crystal, space group, case, measured, method, remark, result
Al2 B4 N3 P3, "C222, No. 21", -, -, PBEsol, without LO-TO splitting, highest phonon wavenumber at q = 0 (without LO–TO splitting) 895 cm^-1
Cu1 Zr2, "C2/m, No. 12", at 2.5 GPa, Cu1 Zr2 (I4/mmm) at ambient pressure: volume 19.33 Å³/atom (diffraction), HSE06, -, V/N 19 Å³ per atom
Cl2 F2 In1 Rb1, "P4/mmm, No. 123", -, -, HSE06, -, E_form -2.2 eV atom⁻¹
β-HfMo2O8, C2/c, +3% uniaxial strain along [100], -, AM05, -, computed energy band gap 3.0 eV